First-principles data

## ScRe2 in P63/mmc
r²SCAN results
average volume per atom: 17.1 Å³ per atom
experiment: volume = 17.23 Å³/atom (diffraction)

## Rb3Te2S in No. 189
AFQMC on cohesion (with the RPA's size correction) results
AFQMC cohesive energy: 2.70 eV atom⁻¹
relative correlation contribution to the cohesive energy: 41 %

## Zn5TeSe4 in No. 119
HSE06+D3 results
ΔEf: -0.76 eV atom⁻¹

## Zn3Ni2Mn4O12 in C2/c
r2SCAN+U results
net magnetization: 0.48 μ_B/atom

## SrFeSbO5 in C2/c
HSE results
calculated band gap Eg: 4.00 eV

## Fe13Ga3 in No. 221
r²SCAN results
volumetric mass density: 8.06 g/cm^3
energy relative to the most stable decomposition products: 23 meV per atom
E_coh per atom: 4.40 eV atom⁻¹
DOS at the Fermi level: 0.63 per eV per atom

## chalcopyrite lithium gallium telluride
HSE results
calculated band gap Eg: 2.50 eV
experiment: band gap = 2.41 eV

## Li4ScF7 in No. 2
diffusion Monte Carlo on cohesion (with LDA's fixed nodes, against r2SCAN) results
change in cohesive energy on going from DFT to diffusion QMC: 0.04 eV atom⁻¹

## Au4In3Sn2Sb in No. 156
r2SCAN+rVV10 results
elastic shear modulus: 15 GPa
Young's modulus (Y): 41 GPa

## MnP2O7 in No. 176
r2SCAN+U results
ΔEf: -2.24 eV atom⁻¹

## Pd4B in No. 15
r²SCAN results
bulk elastic modulus: 170 GPa

## Mn2Fe3Al in Cmmm
r²SCAN results
elastic shear modulus: 76 GPa
Young's modulus (Y): 190 GPa

## ScInS3 in No. 36
a photovoltaic cell's simulation (drift-diffusion, with HSE06's gap and AMSET on r2SCAN's bands) results
PCE under a 405 nm laser: 43.4 %
FF (laser, λ = 405 nm): 78 %
short-circuit current per unit incident power under 405 nm laser illumination: 275 mA/W
Voc (405 nm laser): 2.04 V

## RuO2 in P42/mnm
r²SCAN results
elastic shear modulus: 109 GPa
Young's modulus (Y): 288 GPa

## Co9Ge4B2 in No. 121
r²SCAN results
ΔEf: -0.11 eV atom⁻¹

## K6MnTe4 in No. 186
r²SCAN results
average volume per atom: 39.9 Å³ per atom
experiment: volume = 39.30 Å³/atom (diffraction)

## LiAg3O2 in Ibam
r²SCAN results
average volume per atom: 14.0 Å³ per atom
experiment: volume = 14.10 Å³/atom (diffraction)

## KY5S8 in No. 12
HSE results
net magnetization: 0.00 μ_B/atom

## Hf3ZrN4 in No. 221
r²SCAN results
bulk elastic modulus: 279 GPa

## Zr4C3N in R-3m
r²SCAN results
ΔEf: -1.28 eV atom⁻¹

## Cu2InGaS4 in No. 82, light: lamp, lifetime: 1, gap: HSE06, bands: semilocal
HSE06, with r2SCAN's spin-orbit correction results
calculated band-gap energy (Eg) in the PV cell: 1.70 eV

## Mn5Co3 in P4/mmm
r²SCAN results
volumetric mass density: 7.68 g/cm^3
energy relative to the most stable decomposition products: 78 meV per atom
E_coh per atom: 3.93 eV atom⁻¹
DOS at the Fermi level: 0.55 per eV per atom

## Cu2HgSiSe2S2 in No. 5
r²SCAN results
average volume per atom: 20.8 Å³ per atom

## YWC2 in Pnma
r²SCAN results
volumetric mass density: 9.46 g/cm^3
energy relative to the most stable decomposition products: 6 meV per atom
E_coh per atom: 7.21 eV atom⁻¹
DOS at the Fermi level: 0.28 per eV per atom

## Rb2AgVCl6 in No. 164
HSE results
remark: the magnetic order is undecided
maximum local magnetic moment: 1.75 μB
Js: 0.00 T
lowest energy among non-FM spin configurations, referenced to FM: 0.0 meV per magnetic atom

## CaRhH3 in No. 221
r²SCAN results
ΔEf: -0.65 eV atom⁻¹

## Ca2PtSi2 in No. 12, u: 3.0, double counting: fixed, bands: r2scan, kelvin: 600
r2SCAN+DMFT at 600 K with U = 3 eV and a fixed double counting, paramagnetic results
PM-state E_gap (DMFT): 0.0 eV
m*/m_DFT from DMFT: 1.00
Sommerfeld constant per formula unit calculated within DMFT: 3.9 mJ/(mol K²)
maximum single-axis long-lived local moment of the paramagnetic phase from DMFT: 0.00 μB
maximum root-mean-square z component of the instantaneous local moment in DMFT: 0.82 μB

## B2 NiAl in Pm-3m
the RPA on formation and cohesion (on r2SCAN's orbitals) results
E_coh (RPA): 4.34 eV atom⁻¹
energy of formation from the elements within the RPA: -0.60 eV atom⁻¹
experiment: formation enthalpy = -120 kJ/mol (B2)

## Na2AgP in No. 63
r²SCAN results
bulk elastic modulus: 35 GPa

## Fe11Si5 in No. 221
r²SCAN results
volumetric mass density: 7.39 g/cm^3
energy relative to the most stable decomposition products: 64 meV per atom
E_coh per atom: 4.83 eV atom⁻¹
DOS at the Fermi level: 0.53 per eV per atom

## BaHgS2 in No. 26
the RPA on the volume (on r2SCAN's orbitals) results
RPA equilibrium volume: 27.70 Å³ per atom
experiment: volume = 27.86 Å³/atom (296 K, diffraction)

## Ca3MgO4 in Cmmm
AFQMC on cohesion (with the RPA's size correction) results
AFQMC cohesive energy: 5.36 eV atom⁻¹
relative correlation contribution to the cohesive energy: 33 %